Simulation summary

Ga1 In1 O4 Zn1 in R3m, #160, ε_[0001] = +1.5%, uniaxial by PBE => m<sub>h</sub>* (harmonic average over directions) 1.086 m0
HfTi3Si4 in Pmmm, -1% biaxial strain in the (010) plane by PET-MAD-S 1.6 (machine-learned potential) => strain energy 1.981 meV per atom, average in-plane stress (tensile positive) -2.170 GPa
N2 Ti1 Zr1 in Cmmm, #65, (010)-plane biaxial strain: +1% by r2SCAN => calculated VBM–CBM gap 0.00 eV
S1 Se1 Te1 Zn3 in P3m1, #156 by GW (G0W0@PBE) => calculated min. direct gap 0.968 eV
F4 Na1 Sc1 in R-3m, #166 by LDA => enthalpy of formation -3.77 eV/atom
RuCoNi2Si8 in P2/m, at 5 GPa by GFN1-xTB (tight binding) => atomic volume 14.4 A^3/atom
Bi2 Hg1 O6 Ti1 in P4mm, #99 by r2SCAN => calculated VBM–CBM gap 2.17 eV
Ti8Si5Ge3 in Pm, -1% biaxial strain in the (001) plane by PBEsol => length of lattice vector a 8.302 Å, b 3.571 Å, cell parameter along the c axis 8.761 Å, volumetric mass density 5.254 g/cm^3, mean nearest-neighbor separation 2.584 Å, shortest Si–neighbor distance in the first coordination shell 2.552 Å
simple cubic Sb, external pressure of 4.5 GPa by WC => atomic volume 27.1 A^3/atom [observed: Sb (Pm-3m) at ambient pressure: volume 31.55 Å³/atom (diffraction)]
Mo1 S1 Se1, 2D slab, under an in-plane biaxial strain of +1% by PBE => strain energy 2.594 meV per atom, mean in-plane stress (σ<sub>xx</sub> + σ<sub>yy</sub>)/2 (negative in compression) 1.433 N/m
brookite TiO<sub>2</sub>, uniaxially strained by -3% along [001], zero transverse strain by LDA => m<sub>h</sub>* (harmonic average over directions) 1.463 m0 [observed: unstrained TiO2 (anatase, I41/amd): hole mass 0.8 m_e (298 K)]
Co4 K1 Na1 Se4 in C2/m, #12, (001) biaxial strain, ε<sub>∥</sub> = +1.5%, ε<sub>⊥</sub> = 0 by PBE => magnetic moment per atom 0.44 μB per atom
Pb2 S1 Se1 in R-3m, #166, ε_[0001] = +4.5%, uniaxial by PBE => length of lattice vector a 4.254 Å, cell parameter along the c axis 22.10 Å, volumetric mass density 7.558 g/cm^3, mean nearest-neighbor separation 3.050 Å, shortest Pb–neighbor distance in the first coordination shell 3.030 Å, longest Pb bond length in the first coordination shell 3.110 Å
Ga2 Li1 Pd1 in Fm-3m, #225, external pressure of 5 GPa by r2SCAN => atomic volume 13.6 A^3/atom [observed: Ga2 Li1 Pd1 (Fm-3m) at ambient pressure: volume 13.87 Å³/atom (diffraction)]
CdHgS2 in R3m by PET-OMat-S (machine-learned potential) => atomic volume 26.6 A^3/atom
Zn6SSe2Te3 in P3m1 by PBEsol => m<sub>h</sub>* (harmonic average over directions) 0.221 m0
Fe in I4/mmm, #139 by PBE => atomic volume 10.9 A^3/atom [observed: Fe (Im-3m): volume 11.76 Å³/atom (298 K, diffraction)]
Al1 Ga1 N2 in P4/mmm, #123 by PBE => atomic volume 9.1 A^3/atom
KLaZr2O6 in Fm-3m by MACE-MPA-0 (machine-learned potential) => atomic volume 14.5 A^3/atom
CaLaRu2O6 in Fm-3m by PBE => enthalpy of formation -1.82 eV/atom
Pb2ZrSnO6 in Pmm2 by PBE+U => m<sub>h</sub>* (harmonic average over directions) 0.688 m0
Mg3 P2 in P-3m1, #164, (0001)-plane biaxial strain: -0.5% by PBE0@PBE => calculated VBM–CBM gap 2.49 eV [observed: unstrained Mg3 P2 (Ia-3): band gap 1.6 eV (approximate value)]
Ni1 O4 Rb1 Sn1 in Pnma, #62 by PBE+U => largest local spin magnetic moment μ<sub>spin</sub> 2.040 μB
Mo2 Ni1 in P-3m1, #164 by r2SCAN (remark: doubtful: it includes the strain energy of another functional's geometry) => enthalpy of formation 0.32 eV/atom
NiSi2 in Fm-3m, at 4.5 GPa by PBEsol => average DOS within approximately ±0.2 eV of the Fermi level 0.290 states/eV per atom, mean Fermi velocity ⟨v<sub>F</sub>⟩ 6.453 10⁵ m/s
Ca1 Hf2 O6 Sr1 in Pmm2, #25 by MACE-MPA-0 (machine-learned potential) => atomic volume 14.2 A^3/atom
bct C in I4/mmm by MACE-MPA-0+D3(BJ) (machine-learned potential) => elastic stiffness coefficient c<sub>44</sub> 398.6 GPa, Poisson's ratio ν<sub>H</sub> in the Hill approximation 0.173, empirically predicted hardness H<sub>V</sub> 53.69 GPa, longitudinal wave velocity of the polycrystalline aggregate 16.35 km s⁻¹, polycrystalline shear wave velocity 10.28 km s⁻¹, θ<sub>D</sub>^el 1862 K [observed: C (Fd-3m): Debye temperature 2230 K (compiled low-temperature limit); C (diamond, Fd-3m): Poisson's ratio 0.07 (indenter), Vickers hardness 7000 kgf/mm², longitudinal speed of sound 18 km/s (293 K), transverse speed of sound 12.8 km/s]
Hf2 O6 Pb1 Sn1 in Amm2, #38, (010) biaxial strain, ε<sub>∥</sub> = +2%, ε<sub>⊥</sub> = 0 by GLLB-SC => m<sub>e</sub>* 0.41 m0
zinc-blende CdTe in F-43m by mBJ => calculated VBM–CBM gap 1.64 eV [observed: band gap 1.5 eV (sphalerite, at Γ)]
Mo3 N4 Ta3 in P4mm, #99, uniaxially strained by +1% along [110], zero transverse strain by PBE => mean nearest-neighbor separation 2.176 Å, shortest N–neighbor distance in the first coordination shell 2.134 Å, longest N bond length in the first coordination shell 2.276 Å
Bi1 Nb1 O8 Si2 in I-4m2, #119, ε_[001] = +2.25%, uniaxial by HSE06 => calculated VBM–CBM gap 1.93 eV
SnGeSi8C10 in Pm, +1.8% shear strain between [001] and [010] by GLLB-SC => m<sub>e</sub>* 0.34 m0